DFT results

Task: estimate the MEAM (force field) result for AlN [F-43m] (+1% biaxial strain in the (111) plane) (remark: without LO-TO splitting).
Answer: highest phonon wavenumber at q = 0 (without LO–TO splitting) 789 cm-1
In the lab, AlN (F-43m) shows a highest zone-centre phonon of 646 cm⁻¹ (film, infrared spectroscopic ellipsometry).

Task: estimate the PET-MAD-S 1.6 (machine-learned potential) result for Ge2SeTe [P4/mmm] (at 2 GPa) (remark: without LO-TO splitting).
Answer: highest phonon wavenumber at q = 0 (without LO–TO splitting) 92 cm-1